Simulation summary

According to PBEsol0, InBNP (P3m1, No. 156) (under an applied pressure of 5 GPa) has a calculated band gap of 1.50 eV.
According to GGA-PBEsol, CuYGeS4 (I-4) has a density of 4.121 g/cm³, a mean distance to the nearest neighbour of 2.307 Å, a lattice constant a of 6.296 Å, a lattice constant c of 7.183 Å and a mean distance from the Y site to its 4 nearest neighbours of 2.751 Å.
According to GGA-PBEsol, Mo4W5 (I4/mmm, No. 139) (-2% biaxial strain parallel to (100)) has a calculated band gap of 0.00 eV.
At the OFR2 level, Na2O (P4_2/mnm, No. 136) shows a calculated smallest direct gap of 1.113 eV.
At the rVV10 level, SnIrSe4 (C2/m, No. 12) (-0.8% biaxial strain parallel to (100)) (remark: without LO-TO splitting) shows a top optical phonon of 201 cm-1.
According to BLYP, Y3Ir2Cu (P4/mmm) has a volume of 21.2 Å³/atom.
According to rVV10, Ta2MoVS8 (Pmm2) has a density of states within about 0.4 eV of the Fermi level of 0.450 states/eV per atom, a spin polarisation near the Fermi level of -11.51 %, a shear modulus (Hill average) of 27.82 GPa, a Young's modulus (Hill average) of 70.97 GPa, a largest spin moment on one atom of 1.094 μB and a Poisson's ratio (Hill average) of 0.275.
At the SCAN+rVV10 level, Al3CuTi2 (R-3m, No. 166) shows a density of states within about 0.4 eV of the Fermi level of 0.494 states/eV per atom, a spin polarisation near the Fermi level of -26.89 % and a largest spin moment on one atom of 0.761 μB.
According to r²SCAN, Zn2CaSiGe (Cmcm, No. 63) has an energy of formation of -0.35 eV/atom.
At the revPBE0 level, CdB2GeO6 (R-3) shows a bulk modulus of 154 GPa.
At the GGA-PBEsol level, K4BeBi2 (R-3m) shows a mean electron mass of 0.20 m_e.
At the SevenNet-l3i5 (machine-learned potential) level, GaCoFeV (F-43m, No. 216) (remark: without LO-TO splitting) shows a top optical phonon of 222 cm-1.
According to GGA-PBEsol, Ac2YTl3Te6 (C2/m) has a lowest optical phonon at the zone centre (negative if imaginary) of 32.33 cm⁻¹.
According to GGA-PBEsol, PtCuSbS2 (Cmc21) has a density of states within about 0.2 eV of the Fermi level of 0.176 states/eV per atom, a shear modulus (Hill average) of 41.41 GPa, a Young's modulus (Hill average) of 110.5 GPa, a Poisson's ratio (Hill average) of 0.335, a longitudinal speed of sound in a polycrystal of 4.589 km/s and a transverse speed of sound in a polycrystal of 2.289 km/s.
At the PET-OMAD-S+D3(BJ) (machine-learned potential) level, Bi2ZnCaBa (Cmc2_1, No. 36) (+1.5% biaxial strain parallel to (001)) shows a lowest optical phonon at the zone centre (negative if imaginary) of 38.89 cm⁻¹.
At the HSE level, ordered RbLiSe0.5Te0.5 (P4mm, No. 99) shows a calculated band gap of 3.08 eV.
At the DFT-LDA level, Cu2Si (P4/nmm, No. 129) shows a density of states within about 0.2 eV of the Fermi level of 0.323 states/eV per atom.
At the GGA-PBEsol level, Pb3SnSe3Te (R3m) shows a volume of 29.1 Å³/atom.
According to RPA@r2SCAN, Mo3Ta4 (P6/mmm, No. 191) has an energy of formation of 0.01 eV/atom.
According to BEEF-vdW, ordered Sn0.5Si0.5STe (P2_1, No. 4) has a volume of 36.1 Å³/atom.
According to GGA-PBEsol, Sc3GaAl3Ge2 (P-62m) has a density of states within about 0.2 eV of the Fermi level of 0.434 states/eV per atom, a shear modulus (Hill average) of 58.97 GPa, a Young's modulus (Hill average) of 146.2 GPa, an elastic constant C11 of 171.1 GPa, an elastic constant C12 of 60.97 GPa and an elastic constant C13 of 56.63 GPa.
At the r²SCAN level, TmBi2O4I (P4/mmm) shows a volume of 18.3 Å³/atom. When it is measured, the volume is 18.01 Å³/atom (diffraction).
According to GGA-PBEsol, ordered Hf0.25Zr0.75H2 (I4/mmm, No. 139) has an energy of formation of -0.65 eV/atom.
According to r²SCAN, Zn2BeMnO4 (I-42m, No. 121) has a lowest optical phonon at the zone centre (negative if imaginary) of 144.7 cm⁻¹.